Crystal  Symmetry  experimental value  Functional  Computed band gap [eV]
Sb2 Sn1 Te4  R-3m  -  HSE06+D3  0.2
Al4 C4 Si1  Pnma  Al4 C4 Si1 (hexagonal wurtzite-type Al4 C4 Si1, P63mc): band gap = 2.5 eV (phase modulated spectroscopic ellipsometry)  GW (G0W0 from r2SCAN)  2.3
Al2 Se1 Te2  Cc  -  HSE06 hybrid DFT  2.9
Rh2O3(II)-type indium oxide  -  In2O3 (Ia-3): optical gap = 3.75 eV (direct, undoped)  DD-r2SCANH with spin-orbit coupling  3.3
Li7Cu2N3 (lithium copper nitride)  R-3m  -  HSE06 hybrid DFT  1.1
MgZnS2 (magnesium zinc sulfide)  P-4m2  -  DD-r2SCANH with spin-orbit coupling  4.7
Fe2SiO4  Pnma  -  r2SCANh  2.0
Ag1 Cr1 S2 Se2 Sn1  Imm2  -  r2SCAN meta-GGA  0.5
Ca1 Cd2 S1 Se2  Cmc2_1  -  DD-r2SCANH with spin-orbit coupling  3.2
Cu4Al7 intermetallic  I4/mmm  -  r2SCAN meta-GGA  0.0
LaCu3S3  P-31m  -  HSE06 hybrid DFT  2.2
MgS  F-43m  -  DD-RSH-CAM  5.6
CaPd5Si  P4/mmm  -  r2SCAN meta-GGA  0.0
chalcopyrite CdSiSb2  -  -  HSE06 hybrid DFT  0.9
monoclinic cadmium orthotellurate  -  -  HSE06 hybrid DFT  2.4
As2 Mg1 O8 Zn2  P2_1/c  -  HSE06 hybrid DFT  4.9
CaBi4O9 (calcium bismuth oxide)  P2/c  -  DD-RSH-CAM with spin-orbit coupling  2.7
Ag2 Ba1 S4 Si1  I222  Ag2 Ba1 S4 Si1 (I-42m): band gap = 2.32 eV (powder, diffuse reflectance)  DD-r2SCANH with spin-orbit coupling  2.5
BeSnP2  I-42d  -  HSE06 hybrid DFT  1.6
AgF  Pm-3m  AgF (Fm-3m): band gap = 2.8 eV  PBE0  2.1
CaTeO4  Pbcn  -  r2SCANh  4.2
Na3AgO2 (sodium silver oxide)  Ibam  -  HSE06 hybrid DFT  2.3
potassium plumbate  P6_3/mcm  -  HSE06 hybrid DFT  2.4
zinc-blende magnesium selenide  F-43m  band gap = 4.05 eV (zinc blende, 300 K)  HSE06 hybrid DFT  3.6
MoSeS  P-3m1  MoSeS (Janus 1H monolayer, P3m1): optical gap = 1.75 eV (monolayer, 77 K, photoluminescence)  HSE06 hybrid DFT  1.3
Cu2 Se3 Te1  Cc  -  HSE06 hybrid DFT  1.1
Al1 B6 Bi1 O18 Sr6  R-3  -  DD-RSH-CAM with spin-orbit coupling  6.1
As1 In2 P1  I-42d  -  HSE06+D3  1.1
Ba2 I2 Te1  P-3m1  -  HSE06 hybrid DFT  3.3
Sr5Mn5O13 (strontium manganese oxide)  P4/m  -  r2SCAN+U  1.1
Rb3CuSe2 (rubidium copper selenide)  R-3c  -  HSE06 hybrid DFT  2.9
CdGaAlSe4  I-4  -  HSE06 hybrid DFT  2.6